Simulation summary

Calculations on NiFe in C2/m with MEAM (force field) yield an atomic volume of 11.5 Å³ per atom. Measurements on NiFe (P4/mmm) find a volume of 11.49 Å³/atom (diffraction). With MACE-MPA-0 (machine-learned potential), we obtain for pilsenite (Bi4Te3) an atomic volume of 36.4 Å³ per atom. Experimentally, it has a volume of 34.22 Å³/atom (diffraction). Calculations on InAl5As6 in Pmm2 with GFN1-xTB (tight binding) yield an atomic volume of 22.3 Å³ per atom. Calculations on CsCrF4 in P-62m with DFT (PBEsol) yield an atomic volume of 17.0 Å³ per atom. Experimentally, CsCrF4 (P-62m) has a volume of 17.28 Å³/atom (293 K, diffraction).